First-principles data

When a neutral missing calcium atom (V_Ca) in Zn3RhCa2 (R-3m, No. 166) (24-atom supercell) is calculated with GGA-PBEsol, the N(E) within ~0.4 eV of E_F is 0.520 states/eV per atom.

We ran HSE on Ti2TaNbO8 (Immm) and found that its magnetic moment per atom is 0.17 Bohr magnetons per atom.

We ran HSE on a CsI2Br(001) slab (Pnma, No. 62) (t_film = 9.7 Å) and found that its electron affinity is 3.60 eV.

We ran GGA-PBEsol on SnCo4Sc5 (P4/mmm, No. 123) and found that its lowest zone-center optical phonon frequency (negative if imaginary) is 51.69 cm⁻¹.

We ran GGA-PBEsol on Pu4Bi3Sb (Pm-3m) and found that its N(E) within ~0.4 eV of E_F is 3.772 states/eV per atom, its spin polarization near the Fermi level is 92.95 %, its maximum zone-centre vibrational frequency of the computational cell is 125.3 cm⁻¹, its maximum local spin moment is 4.921 Bohr magnetons and its excess enthalpy over a mechanical mixture of Fm-3m PuBi and Fm-3m PuSb is 4.823 meV per atom.

We ran MACE-MPA-0 (machine-learned potential) on SnSbO2Cl (Cmcm) and found that its shear modulus (VRH average) is 18.12 GPa, its E_Hill is 48.68 GPa, its maximum zone-centre vibrational frequency of the computational cell is 533.4 cm⁻¹, its ν_VRH is 0.343, its longitudinal wave speed c_L in a polycrystal is 3.703 km s⁻¹ and its S-wave velocity of the polycrystalline material is 1.810 km s⁻¹.

We ran GGA-PBEsol on Si6C5Ge (Pm, No. 6) and found that its N(E) within ~0.4 eV of E_F is 0.088 states/eV per atom.

We ran DFT-LDA on Pb substituting for Si in beta-ZrSi (Cmcm) (1 in 12) (remark: doubtful: it includes the strain energy of another functional's geometry) and found that its substitutional energy is 2.43 eV.

We ran WC on a MoTi2Mg(110) slab (P4/mmm, No. 123) (t_film = 9.1 Å) and found that its theoretical band gap is 0.00 eV.

When Al substituting for Ga in RhPtGa4 (P4/mmm) (1 in 16) is calculated with PET-OMAD-S (machine-learned potential), the substitutional energy is -0.40 eV.

We ran SevenNet-0 (machine-learned potential) on a GaZn2AgO4(100) slab (I-42m, No. 121) (t_film = 4.8 Å) and found that its surface energy σ is 1.00 J/m^2.

When a neutral interstitial helium atom (He_i) in Hf4GePN2 (P-6m2, No. 187) (supercell size: 32 atoms, reference: pure elements) is calculated with GGA-PBEsol, the defect formation energy is 2.88 eV.

We ran PET-MAD-S 1.6 (machine-learned potential) on Zn3Ag3Mg (P63/m, No. 176) and found that its lowest zone-center optical phonon frequency (negative if imaginary) is 64.85 cm⁻¹.

We ran HISS on Ru substituting for Ge in post-perovskite MgGeO3 (Cmcm) (1 in 6) and found that its theoretical widest band gap in the vicinity of the Fermi level is 3.591 eV, its theoretical HOMO-LUMO energy gap ΔE_HL is 3.591 eV and its total spin moment per cell is 2 Bohr magnetons. When undoped MgGeO3 (Pbca) is measured, the optical gap is 5.68 eV (polycrystal, 295 K, diffuse reflectance).

When a Sn2AuNi2(11-20) slab (P3m1, No. 156) (t_film = 8.5 Å) is calculated with r2SCAN+rVV10, the N(E) within ~0.2 eV of E_F is 0.564 states/eV per atom.

We ran GGA-PBEsol on NiZrB4 (Cmmm, No. 65) and found that its lowest zone-center optical phonon frequency (negative if imaginary) is 158.6 cm⁻¹.

We ran HISS on Pt3Au12Ag (P4/mmm) and found that its N(E) within ~0.4 eV of E_F is 0.228 states/eV per atom.

When Y6N5F (C2/m, No. 12) is calculated with HSE, the theoretical band gap is 0.00 eV.

We ran r²SCAN on the (11-20) surface of ZrAgAl (P63/mmc) (6.8 Å film) and found that its N(E) within ~0.2 eV of E_F is 1.010 states/eV per atom.

When ScNiSn (F-43m) is calculated with HSE, the N(E) within ~0.2 eV of E_F is 0.732 states/eV per atom and the mean Fermi speed is 4.294 10⁵ m/s.

When Ag3Ni2Co3 (Cmmm, No. 65) is calculated with HSE (remark: doubtful: it includes the strain energy of another functional's geometry), the formation enthalpy is 0.22 eV atom⁻¹.

When a neutral missing magnesium atom (Va_Mg) in VMgSiO5 (Cc, No. 9) (32-atom supercell) is calculated with GGA-PBEsol, the total spin moment per cell is 2 Bohr magnetons and the maximum local spin moment is 0.626 Bohr magnetons.

When a neutral Sr vacancy in Ba8Sr6Ir (R-3) (30-atom cell, from the pure elements) is calculated with r²SCAN, the defect formation energy is 0.98 eV.

When Sb substituting for Te (site 6 of 7) in Mg2Cd5Te7 (R3m) (1 in 21) is calculated with GGA-PBEsol (remark: doubtful: the moment doesn't fit the electron count, so bands are partly filled on this k-mesh), the total spin moment per cell is 0.541 Bohr magnetons and the maximum local spin moment is 0.089 Bohr magnetons.

We ran GGA-PBEsol on an yttrium-for-calcium substitution (Y_Ca) in TiCaF6 (C2/m, No. 12) (1 out of 4) and found that its substitutional energy is -0.35 eV.

When a neutral tantalum antisite on the molybdenum site (Ta_Mo) (site 2 of 2) in Mo2Ta2S3Se5 (P3m1, No. 156) (supercell size: 36 atoms, reference: pure elements) is calculated with HSE (remark: doubtful: it includes the strain energy of another functional's geometry), the defect formation energy is -0.43 eV.

We ran optB88-vdW on a VTiGe(001) slab (I4/mmm, No. 139) (t_film = 6.9 Å) and found that its vacuum work function is 3.78 eV.

When a (110) film of CsH2N (about 10 Å thick (on the ordered crystal's own axes), with Li for the outermost H) is calculated with HSE, the theoretical band gap is 0.67 eV.

We ran DFT-LDA on a neutral missing tin atom (V_Sn) in Sn2Sc6O (Fm-3m, No. 225) (36-atom supercell) and found that its N(E) within ~0.4 eV of E_F is 1.147 states/eV per atom.

We ran PBEsol+D3(BJ) on Ga4NAsPSb (C2) (remark: doubtful: it includes the strain energy of another functional's geometry) and found that its excess enthalpy over a mechanical mixture of I-42m Ga4NAs2Sb and I-42m Ga4NP2Sb is -0.538 meV per atom.

We ran GGA-PBEsol on Heusler AlCo2Zr and found that its volume per atom is 13.5 A^3/atom.

When the (110) surface of AgInSn2 (P4/mmm) (9.3 Å film) is calculated with HSE, the vacuum work function is 4.05 eV.